First-principles data

1. Mo2CuAl5 (space group P4/mmm), Hg on the Al site (next to 6 Al, 2 Cu and 4 Mo), with 20% mercury: DFT (PBEsol) (remark: doubtful) D(E) averaged from about 0.4 eV below to about 0.4 eV above E_F 0.424 states/eV per atom
2. ZrTiSe4, Cl on the Se site (next to 2 Ti and 1 Zr) in a sheet, sublattice concentration 1/24: DFT (PBEsol) vacuum work function 5.24 eV
3. SrBi2O4 (space group C2/m): PBE+D3(BJ) a-axis length 19.18 Å, unit-cell parameter b 4.366 Å, c lattice constant 6.041 Å, density 7.492 g/cm³, average nearest-neighbor distance 2.150 Å, cell angle beta (conventional cell) 93.78 degrees [experiment: a = 19.301, b = 4.356, c = 6.105 Å (X-ray powder diffraction, on the paper's own axes), density 7.392 g/cm³ (from XRD lattice parameters)]
4. Ge2SiN4 (space group Pm), neutral N vacancy (site 2 of 8), 42-atom cell: DFT (PBEsol) total spin magnetic moment of the cell 1 Bohr magnetons, maximum local spin moment 0.100 Bohr magnetons
5. Mo3CP2 (space group R32), (10-10) facet, film 7.8 angstroms in thickness: DFT (PBEsol) vacuum work function 4.43 eV
6. Nb4TaN5 (space group Amm2): PET-MAD-S 1.6 (machine-learned potential) volume 10.9 Å³/atom
7. NiSi, film, in (001) orientation,, roughly 11 Å in thickness, outermost Ni sites occupied by Pt: DFT (PBE) average nearest-neighbor distance 2.365 Å, thickness t measured between outermost atomic centres 10.19 Å, distance from a substituent to the closest unsubstituted atom of the slab 2.345 Å
8. Sb4Ga2Se6Te3 (space group Cm), sheet, 2 layers: PBE+D3(BJ) average nearest-neighbor distance 2.707 Å, thickness t measured between outermost atomic centres 17.10 Å, average layer-to-layer distance 9.665 Å
9. BN (space group P-6m2): SevenNet-0 (machine-learned potential) (remark: doubtful: it includes the strain energy of another functional's geometry) E_form -1.33 eV atom⁻¹ [experiment: BN (phase not stated): formation enthalpy -254.4 kJ/mol (298 K)]
10. wurtzite AgBr (space group P63mc), (11-20) surface, 13.1 Å film: PBE0+D3(BJ) computed minimum direct energy gap 3.450 eV [experiment: bulk AgBr (phase not stated): smallest direct gap 4.44 eV (4.2 K, exciton peak plus binding energy, optical absorption)]
11. MgCd2SeTe2 (space group Cm), (0 1 0) facet, film 4.5 angstroms in thickness: DFT (PBE) ionization potential 5.72 eV
12. In3Ga3P2As4 (space group P2): PBE+D3(BJ) (remark: doubtful: the cell isn't fully relaxed) computed energy gap between occupied and unoccupied states 0.091 eV
13. NbWSe4 (space group P-6m2), Sb on the Nb site, sublattice concentration 1/4: rVV10 a-axis length 3.479 Å, c lattice constant 13.07 Å, ⟨d_NN⟩ (dopant site, 6-fold coordination) 2.789 Å, atomic volume change ΔΩ/Ω_0 3.189 %
14. Ba2IrO4 (space group I4/mmm): r2SCAN meta-GGA a-axis length 4.011 Å, c lattice constant 13.35 Å [experiment: a = 4.03, c = 13.333 Å (K2NiF4-type layered perovskite, tetragonal)]
15. Mo3Al (space group Immm), (0 1 0) facet, film 8.8 angstroms in thickness: PET-MAD-S 1.6 (machine-learned potential) surface energy per unit area 2.74 J m⁻²
16. Ta3Te4S2, 2D sheet: DFT (PBE) vacuum work function 4.31 eV
17. Li2PdO2 (space group Immm), (0 1 0) facet, film 3.8 angstroms in thickness: HSE06@PBE E_vac − E_CBM 1.99 eV
18. In2TeSe (space group P63mc), sheet, 2 layers: PBEsol+D3 (remark: doubtful) E_vac − E_CBM 4.12 eV
19. CrZrN2 (space group P4/mmm), (1 1 0) facet, film 8.8 angstroms in thickness: MACE-MPA-0 (machine-learned potential) surface energy per unit area 1.07 J m⁻²
20. WMoS4, In on the Mo site in a sheet, +1% in-plane biaxial strain, 16.7% In doping: DFT (PBEsol) ionization potential 5.43 eV
21. LiMgVO4 (space group Cmcm), neutral Mg antisite on the Li site, supercell size: 28 atoms: DFT (PBE) total spin magnetic moment of the cell 1 Bohr magnetons, maximum local spin moment 0.713 Bohr magnetons
22. Al4Ga2NP2As3 (space group Cm): r2SCAN meta-GGA volume 19.7 Å³/atom
23. CoZnAsBr (space group R3m), (11-20) surface, 5.3 Å film: RPBE D(E) averaged from about 0.2 eV below to about 0.2 eV above E_F 0.780 states/eV per atom
24. LiMnAs (space group P4/nmm), Cu on the Li site, sublattice concentration 1/8: DFT (PBEsol) D(E) averaged from about 0.4 eV below to about 0.4 eV above E_F 0.244 states/eV per atom, total spin magnetic moment of the cell 0.000 Bohr magnetons, maximum local spin moment 3.342 Bohr magnetons